DFT results

| compound | symmetry | system | experiment | functional | volume per atom [A^3/atom] |
|---|---|---|---|---|---|
| MoPt | #187 | (0001) in-plane biaxial strain of -3% | - | PBEsol | 14.4 |
| W2MoS9 | Cmmm | at 0.5 GPa | - | r2SCAN | 27.4 |
| ZnSnN2 | R3m | - | - | LDA | 13.1 |
| omega-phase Ti | - | at a pressure of 2 GPa | Ti (P63/mmc) at ambient pressure: volume = 17.66 Å³/atom (diffraction) | rev-vdW-DF2 | 16.5 |
| KLaO2 | R-3m | - | volume = 18.49 Å³/atom (diffraction) | PBE | 19.0 |
| TaTi$_4$C$_5$ | #166 | (0001) in-plane biaxial strain of +1.5% | - | r2SCAN+rVV10 | 10.6 |
| Ga4NPAs2 | P-42m | at 2 GPa | - | optB88-vdW | 19.5 |
| BaSn$_2$PAs | #99 | at a pressure of 6 GPa | - | r2SCAN | 29.8 |
| Ga$_2$BAs$_3$ | #44 | (010) in-plane biaxial strain of -3% | - | MACE-MPA-0 (machine-learned potential) | 19.5 |
| ordered Hg$_{0.5}$Zn$_{0.5}$S$_{0.5}$Se$_{0.5}$ | #160 | at a pressure of 2 GPa | - | SevenNet-l3i5+D3(BJ) (machine-learned potential) | 23.4 |
| 1T-TiSe$_2$ | - | - | volume = 21.60 Å³/atom (diffraction) | LDA | 20.1 |
| C15 CaPt$_2$ | #227 | - | - | PET-OMat-S (machine-learned potential) | 19.1 |
| Ni$_2$CoPd | #123 | - | - | PBE | 12.1 |
| BAlNSb | #25 | - | - | LDA | 14.1 |
| YSc2GaN4 | I4/mmm | - | - | MACE-MPA-0 (machine-learned potential) | 11.9 |
| AlB$_5$N$_6$ | #155 | - | - | PBE+D3(BJ) | 9.5 |
| Cs3LuBr6 | Fm-3m | - | - | PET-OMAD-S (machine-learned potential) | 43.6 |
| VSnS3Se | P3m1 | -3.6% uniaxial strain along [1-100] | - | PBE+D3(BJ) | 20.2 |
| ordered GaP$_{0.875}$As$_{0.125}$ | #146 | (0001) in-plane biaxial strain of +1% | - | GFN1-xTB (tight binding) | 21.3 |
| CoNi2GeAl2 | P4mm | - | - | PET-OMat-S (machine-learned potential) | 12.1 |
| simple cubic Ge | - | - | Ge (Fd-3m): volume = 22.63 Å³/atom (298 K, diffraction) | PET-MAD-S 1.6 (machine-learned potential) | 19.1 |
| WS$_3$ | #74 | - | - | PBEsol | 18.8 |
| C15 SrAl$_2$ | - | - | - | PET-OMAD-S (machine-learned potential) | 22.9 |
| ordered GeS$_{0.75}$Se$_{0.25}$ | #166 | at a pressure of 1.5 GPa | - | WC | 19.8 |
| HfRhGe | #189 | (0001) in-plane biaxial strain of -2% | - | r2SCAN | 16.0 |
| ScAuGa | #186 | (0001) in-plane biaxial strain of -1.6% | - | PBE | 18.4 |
| NiCuAl$_3$ | #156 | at a pressure of 5 GPa | - | PBEsol | 13.5 |
| Sc$_2$BN$_3$ | #123 | - | - | PET-MAD-S 1.6 (machine-learned potential) | 10.4 |
| AgO | P42/mmc | +0.75% biaxial strain in the (001) plane | unstrained AgO (C2/c): volume = 13.33 Å³/atom (diffraction) | PBEsol | 14.4 |
| GeSi3O8 | C2 | - | - | PBEsol | 14.5 |
| Ba$_2$SrTi$_3$O$_9$ | #156 | - | - | PBE | 13.1 |
| ordered Hf$_{0.6}$Zr$_{0.4}$N | #166 | - | - | PBE | 11.8 |